First-principles data

[HSE06] cubic SrTiO3 (Pm-3m): lattice constant a = 3.898 Å, density = 5.145 g/cm³, mean distance to the nearest neighbour = 2.110 Å, shortest distance from Sr to its first shell of neighbours = 2.756 Å, longest distance from Sr to its first shell of neighbours = 2.756 Å [measured: a = 3.91 Å (single crystal, 298 K, (110)-oriented substrate, X-ray diffraction), density = 5.13 g/cm³ (isometric, single crystal)]
[r2SCAN] NaGaTe2 (sodium gallium telluride) (Cccm): electron effective mass = 0.42 m_e
[PBEsol] Al2TaC2 (aluminum tantalum carbide) (Immm): volume = 12 Å³/atom
[r2SCAN] gamma-molybdenum monocarbide, +2% uniaxial strain along [1-100], other dimensions held: mean distance to the nearest neighbour = 2.202 Å, shortest distance from C to its first shell of neighbours = 2.202 Å, longest distance from C to its first shell of neighbours = 2.214 Å
[WC] Al8PAs5Sb2 (R3m): electron effective mass = 0.34 m_e
[SCAN] Bi2FeAlO6 (bismuth iron aluminum oxide) (P4/mmm): computed band gap = 0.0 eV
[PBEsol+DMFT] CaMn2P2 (calcium manganese phosphide) (I4/mmm), +0.5% biaxial strain in the (001) plane: largest lasting moment of a d shell in the paramagnet = 0.989 μB, largest instantaneous moment of a d shell = 2.111 μB, mass enhancement of the quasiparticles = 2.337
[LDA] MoAg (R-3m): density of states within about 0.2 eV of the Fermi level = 0.744 states/eV per atom, mean Fermi velocity = 5.953 10⁵ m/s
[BLYP] CdAuP (cadmium gold phosphide) (P6_3/mmc): density of states within about 0.2 eV of the Fermi level = 0.469 states/eV per atom
[HSE06] Zr-Cu-Mg compound ZrCu4Mg (F-43m): volume = 15 Å³/atom
[optB88-vdW] V-Mo-Ir compound VMoIr10 (Imm2) (remark: doubtful: it includes the strain energy of another functional's geometry): formation energy = -0.2 eV/atom
[HSE06] RbZnAuTe2 (rubidium zinc gold telluride) (Cmme): lattice constant a = 6.594 Å, lattice constant b = 14.56 Å, lattice constant c = 7.168 Å, density = 5.818 g/cm³, mean distance to the nearest neighbour = 2.882 Å, shortest distance from Au to its first shell of neighbours = 2.593 Å
[rVV10] carbon dioxide (R-3c), at 0.5 GPa (remark: doubtful): hole mass (harmonic mean over directions) = 4.309 m_e
[optB88-vdW] Ga3Al3Sb2PAs3 (Cm), -1.5% uniaxial strain along [100]: hole mass (harmonic mean over directions) = 0.157 m_e
[PBEsol] BiSF (P4/nmm): volume = 18 Å³/atom
[DD-r2SCANH] NaGeBiTe3 (P3m1), -1% uniaxial strain along [0001]: computed band gap = 1.3 eV
[PET-OMat-S (machine-learned potential)] Mg-Ta-Co-Au compound MgTaCoAu (P4mm): bulk modulus = 85 GPa
[optB86b-vdW] Li-Zr-Ni-In compound LiZrNiIn (P-43m) (remark: doubtful: it includes the strain energy of another functional's geometry): formation energy = -0.2 eV/atom
[rev-vdW-DF2] 1T-vanadium ditelluride (P-3m1), spins alternating (0001) planes: lattice constant a = 3.615 Å, lattice constant c = 6.570 Å, density = 6.835 g/cm³, mean distance to the nearest neighbour = 2.695 Å [measured: VTe2 (CdI2 type, P-3m1): a = 3.689, c = 6.405 Å]
[r2SCAN+D3(BJ)] ordered Bi2S0.5Te2.5 (Cm), +2.25% shear strain between [010] and [001]: mean distance to the nearest neighbour = 2.983 Å, shortest distance from Te to its first shell of neighbours = 3.035 Å, longest distance from Te to its first shell of neighbours = 3.317 Å
[r2SCAN] In3B2As5 (Imm2): longest distance from As to its first shell of neighbours = 2.247 Å
[PET-MAD-S 1.6+D3(BJ) (machine-learned potential)] C6H5ClN2O2 (Pc): volume = 11 Å³/atom [measured: volume = 11.31 Å³/atom (293 K, diffraction)]
[r2SCAN] Ag7Au (C2/m), on the lattice of Ag7Cu: mean distance to the nearest neighbour = 2.845 Å, mean distance from the Au site to its 12 nearest neighbours = 2.868 Å
[SevenNet-l3i5 (machine-learned potential)] Nb2SiC (P6_3/mmc): formation energy = -0.6 eV/atom
[BEEF-vdW] Tl2AsBi (I-42d): density of states within about 0.2 eV of the Fermi level = 0.175 states/eV per atom
[r2SCAN] LiLu2FeO6 (lithium lutetium iron oxide) (R-3), spins parallel: largest spin moment on one atom = 2.379 μB
[SOGGA11] tetragonal CaTiO3 (I4/mcm), +1.5% uniaxial strain along [110]: volume = 12 Å³/atom [measured: unstrained CaTiO3 (I4/mcm): volume = 11.76 Å³/atom (298 K, diffraction)]
[r2SCAN] V3IrRh (I4mm): density of states within about 0.4 eV of the Fermi level = 0.950 states/eV per atom, energy relative to the Cmmm order = 2.930 meV/atom
[RPA@r2SCAN] ScAgS2 (scandium silver sulfide) (P3m1): formation energy = -1.5 eV/atom
[PBEsol] YSc2AlN4 (C2/m), -1% biaxial strain in the (010) plane: computed smallest direct gap = 1.070 eV
[r2SCAN] TiGeO4 (I-4), +1.5% biaxial strain in the (001) plane, other dimensions held (remark: doubtful): hole mass (harmonic mean over directions) = 3.211 m_e
[PBEsol] FeGa2Al6 (P-62m): volume = 15 Å³/atom